Computed values

[HISS+SOC] γ′-AlPt3: volume = 14.4 A^3/atom
[r²SCAN+rVV10] hexagonal VTe2 (vanadium(IV) telluride) in No. 187, +2% biaxial strain in the (0001) plane: volume = 27.6 A^3/atom [lab value: unstrained VTe2 (C2/m): volume 24.47 Å³/atom (diffraction)]
[GGA-PBEsol] BaSr3Co2Pd2N2 in Fmmm: volume = 20.2 A^3/atom
[MS-PBEl] trigonal ZrCu2P2 in No. 164, +1.5% uniaxial strain along [0001]: volume = 15.5 A^3/atom
[GGA-PBEsol] rhombohedral AlZnAsSe in No. 160, -0.5% biaxial strain in the (0001) plane: volume = 22.4 A^3/atom
[GGA-PBEsol] hexagonal MoZnN2 in No. 194: volume = 9.6 A^3/atom
[r²SCAN] cubic Zn3BeTe4 in No. 215, +1.5% biaxial strain in the (111) plane: volume = 27.6 A^3/atom
[HSE] hexagonal AlB2 (aluminium diboride) in No. 191: volume = 8.5 A^3/atom